Simulation summary

According to DFT-LDA, RuCoSi2 [P4/mmm] (at 12 GPa) has a mean density of states in a window of roughly ±0.2 eV centred on EF of 0.434 states/eV per atom. According to GGA-PBEsol, MnFeNiO4 [Imma] has an average volume per atom of 9.9 Å³/atom. At the GGA-PBEsol level, Al4PN3 [P-43m] shows an average volume per atom of 12.7 Å³/atom. According to r²SCAN, Mg2Cd4Se3Te3 [P3m1] (-1.6% uniaxial strain along [11-20]) has a theoretical min. direct gap of 0.894 eV. According to r²SCAN, a free-standing 2D crystal of Ta2NiTe5 has a ΔHf of -0.39 eV/atom. At the GGA-PBE level, BaSrZrTiO6 [Pmm2] shows a me* of 0.67 mₑ. According to DFT-LDA, K2SnGeO4 [C2] (remark: without LO-TO splitting) has a highest optical phonon frequency at Γ of 682 cm^-1. According to PET-OMAD-S (machine-learned potential), ordered Sn0.7Si0.3 [Imm2] has an average volume per atom of 23.9 Å³/atom. According to vdW-DF-cx, Y2GeSiO7 [Cm] (+0.75% uniaxial strain along [001]) has a theoretical band gap of 4.36 eV. At the PET-OMat-S (machine-learned potential) level, Au3In2Sn [C2/m] (remark: without LO-TO splitting) shows a highest optical phonon frequency at Γ of 147 cm^-1. At the LAK level, a sheet of Mo2SSe3 (+3% uniaxial strain along a shortest lattice vector, other dimensions held) (remark: doubtful) shows an ionization potential of 5.50 eV. At the AM05 level, MgZnO2 [R-3m] (-2% uniaxial strain along [0001]) shows an energy relative to the unstrained structure of 3.525 meV per atom and a stress along the uniaxial loading direction (positive for tension) of -5.205 GPa. According to LAK, Cs3TaO8 [I-42m] (remark: doubtful: it includes the strain energy of another functional's geometry) has a ΔHf of -1.67 eV/atom. According to DFT-LDA, Na2MgSe2 [Ibam] (-1.2% uniaxial strain along [001]) has a me* of 0.20 mₑ. According to SevenNet-l3i5 (machine-learned potential), α-quartz GeO2 [P3221] has a polycrystalline shear modulus in the Voigt-Reuss-Hill approximation of 25.93 GPa, an E_Hill of 63.62 GPa, a C11 of 59.67 GPa, a C12 of 21.30 GPa, a C13 of 25.14 GPa and a C33 of 96.80 GPa. In experiments on it, the C11 is 68.1 GPa (single crystal, Brillouin scattering), the C12 is 22 GPa (single crystal, Brillouin scattering), the C13 is 32 GPa (single crystal, Brillouin scattering) and the C33 is 118 GPa (single crystal, Brillouin scattering). In experiments on GeO2 (amorphous, glass), the Young's modulus is 43.3 GPa. In experiments on GeO2 (rutile structure, P42/mnm), the shear modulus is 150.8 GPa (298 K, isotropic average). At the WC level, Ag2PdSn [P3m1] (remark: doubtful: it includes the strain energy of another functional's geometry) shows a ΔHf of -0.02 eV/atom. At the GGA-PBEsol level, cubic BaZrO3 [Pm-3m] (-2.4% uniaxial strain along [110]) (remark: doubtful) shows a hole eff. mass (directional harmonic avg.) of 1.171 mₑ. At the GGA-PBEsol level, antifluorite Mg2Ge [Fm-3m] shows a polycrystalline shear modulus in the Voigt-Reuss-Hill approximation of 44.28 GPa, an E_Hill of 103.9 GPa, a C11 of 113.0 GPa, a C12 of 23.03 GPa, a C44 of 43.83 GPa and a νH of 0.173. As measured, it has a shear modulus of 46.8 GPa (Voigt average from measured stiffnesses), a C11 of 117.9 GPa, a C12 of 23 GPa (sound velocities) and a C44 of 47 GPa (single crystal, 298 K, adiabatic). At the GGA-PBEsol level, Ga2AlPAs2 [P3m1] shows a ΔHf of -0.39 eV/atom. At the r²SCAN level, TmHg [Pm-3m] (remark: doubtful: the average over energy may be far from the value at the Fermi level itself, and can even change the other way) shows a mean density of states in a window of roughly ±0.2 eV centred on EF of 3.998 states/eV per atom, an average vF of 1.136 10⁵ m/s and a spin polarization ratio near the Fermi energy of -88.13 %. At the GGA-PBE level, GeIn2Te4 [I-4m2] (at 2 GPa) shows a mean density of states in a window of roughly ±0.2 eV centred on EF of 0.508 states/eV per atom. According to GGA-PBE, CuZnO2 [P-6m2] (remark: doubtful) has a magnetic moment of 0.04 μ_B/atom. According to GGA-PBE, Ge2Bi2Te5 [Cm] (+2% biaxial strain in the (010) plane) has a unit-cell parameter a of 14.10 Å, a cell parameter along the b axis of 6.183 Å, a unit-cell edge length c of 9.957 Å, a D_calc of 6.366 g/cc, a mean nearest-neighbour (NN) spacing of 2.876 Å and a shortest Bi–neighbor distance in the first coordination shell of 2.952 Å. When unstrained Ge2Bi2Te5 (trigonal, P-3m1) is measured, the density is 7.28 g/cm³ (87 K, from X-ray cell). According to HSE, BaTiO3 [Amm2] (-2.4% biaxial strain in the (001) plane) has a theoretical band gap of 3.52 eV. Experimentally, BaTiO3 (perovskite) has a band gap of 3.2 eV (approximate, undoped).